[r2SCAN] HfMgF6 (space group C2/m): polarization-averaged long-wavelength refractive index = 1.390
[r2SCAN] GaCo2LiSe4 (space group I-42m): conduction-band effective mass = 1.51 m0
[PBEsol] bromellite (beryllium oxide), -1% biaxial strain in the (10-10) plane: total energy per atom referenced to zero strain = 2.322 meV atom⁻¹, mean in-plane stress (negative in compression) = -5.066 GPa
[HSE06] SrBaK2Sb2 (space group P-4m2): volume per atom = 45 Å3/atom
[HSE06] Bi2TmSe4Br (space group P4/mmm): theoretical energy gap = 0.0 eV
[HSE06] GaRe3 (space group Fm-3m), on the lattice of Mn3Ga: mean density of states in a window of roughly ±0.2 eV centred on E_F = 0.793 states/eV per atom
[HSE06] Ni2YGeSb (space group Fmm2): theoretical energy gap = 0.0 eV
[MACE-MPA-0 (machine-learned potential)] AgRu2Ta (space group I-4m2): formation energy from the elements = 0.2 eV per atom
[HSE06] Ga5PAs4 (space group I-4m2): formation energy from the elements = -0.5 eV per atom
[r2SCAN] HgZn4O5 (space group I4/m): mean density of states in a window of roughly ±0.2 eV centred on E_F = 0.064 states/eV per atom
[PET-MAD-S 1.6 (machine-learned potential)] half-Heusler IrTaGe: minimum optical phonon frequency ω_min at the Γ point (imaginary modes negative) = 175.8 cm^-1
[PET-OMat-S (machine-learned potential)] Zn6SeTe5 (space group P3m1) (remark: without LO-TO splitting): highest-frequency Γ mode without LO–TO splitting = 209 cm^-1
[r2SCAN] MgCa2O3 (space group Immm), at 1.5 GPa: a = 3.225 Å, b-axis length = 4.656 Å, c = 9.757 Å, mass per unit volume = 3.456 g/cm^3, average nearest-neighbour interatomic distance = 2.235 Å, shortest bond length from O to its first coordination sphere = 2.186 Å
[PBEsol] AuK2Cl4 (space group P4/mmm) (remark: doubtful: a missing or small moment may come from starting with too little spin, or none): mean density of states in a window of roughly ±0.4 eV centred on E_F = 0.324 states/eV per atom
[MACE-MPA-0 (machine-learned potential)] SnCuZr4C2 (space group P-6m2): formation energy from the elements = -0.6 eV per atom
[CHGNet 0.3.0 (machine-learned potential)] PbHfO3 (space group C2/m): volume per atom = 16 Å3/atom; vs experiment: PbHfO3 (Pbam): volume = 13.97 Å³/atom (diffraction)